Simulation summary

Nb3Ru (space group Fm-3m, no. 225) by GGA-PBEsol → cell volume per atom 16.2 Å³ per atom
CsScSe2 (space group R-3m, no. 166) by vdW-DF → cell volume per atom 30.8 Å³ per atom
GeW (space group P213, no. 198) by GGA-PBEsol → cell volume per atom 15.2 Å³ per atom
Ga3NPSb (space group P3m1, no. 156), under 2 GPa pressure by HSE → cell volume per atom 19.3 Å³ per atom
HfSnS2Se2 (space group Cm), -3% uniaxial strain along [001] by r2SCAN+D3(BJ) → cell volume per atom 24.2 Å³ per atom
AsBSi2 (space group I-42d, no. 122), +0.75% (001) biaxial strain by PET-MAD-S 1.6+D3(BJ) (machine-learned potential) → cell volume per atom 16.1 Å³ per atom
MgRh2W (space group Cmmm, no. 65) by SevenNet-l3i5 (machine-learned potential) (remark: doubtful: it relaxed to a cell whose proportions differ from the given one's by over 8%) → cell volume per atom 15.6 Å³ per atom
BrCl2K (space group R-3m, no. 166) by PBEsol0 → cell volume per atom 39.3 Å³ per atom
K2MgNa2P4Zn3 (space group Fmm2, no. 42), +1% uniaxial deformation along [100] by r2SCAN+D3(BJ)-ATM → cell volume per atom 21.2 Å³ per atom
InCu2Sn4 (space group R-3m), +1% biaxial strain in the (11-20) plane by PET-OMAD-S (machine-learned potential) → cell volume per atom 22.6 Å³ per atom
BaSSe2 (space group P-421m, no. 113), -2% uniaxial deformation along [100] by PET-OMat-S (machine-learned potential) → cell volume per atom 28.9 Å³ per atom
In2SeCl4 (space group I4/mmm) by B1WC → cell volume per atom 29.6 Å³ per atom
AuInSn (space group F-43m, no. 216) by HSEsol → cell volume per atom 23.6 Å³ per atom
Cu3Pt (space group R-3m, no. 166) by HSE12s → cell volume per atom 13.1 Å³ per atom
RbCdIrCl6 (space group P312) by HSE → cell volume per atom 30.3 Å³ per atom
Ge2Ru3Ta (space group P4/mmm, no. 123) by GGA-PBEsol → cell volume per atom 14.1 Å³ per atom
B2BaIr2 (space group Fddd, no. 70) by DFT-LDA → cell volume per atom 15.6 Å³ per atom
antiperovskite La3InO (space group Pm-3m), at 1.5 GPa by r²SCAN → cell volume per atom 25.8 Å³ per atom
RbCrS2 (space group R3m), -2% biaxial strain in the (10-10) plane by DFT-LDA → cell volume per atom 19.5 Å³ per atom
C4Ca3Co (space group C2/m, no. 12), +1% (100) biaxial strain by PET-OMat-S (machine-learned potential) (remark: doubtful: it relaxed to a cell whose proportions differ from the given one's by over 8%) → cell volume per atom 15.6 Å³ per atom
Si2Sr (space group P4/nmm, no. 129) by r2SCAN+D3(BJ) → cell volume per atom 23.2 Å³ per atom [experimental value: Si2Sr (P4332): volume 23.04 Å³/atom (diffraction)]
Ir2La2Ni (space group C2/m, no. 12) by SevenNet-0 (machine-learned potential) → cell volume per atom 21.7 Å³ per atom
CuMgZn (space group Imma, no. 74) by mBEEF → cell volume per atom 14.8 Å³ per atom
rutile SnO2 (space group P42/mnm), +1.6% uniaxial strain along [110] by BEEF-vdW → cell volume per atom 12.9 Å³ per atom [experimental value: unstrained SnO2 (P42/mnm): volume 11.92 Å³/atom (diffraction)]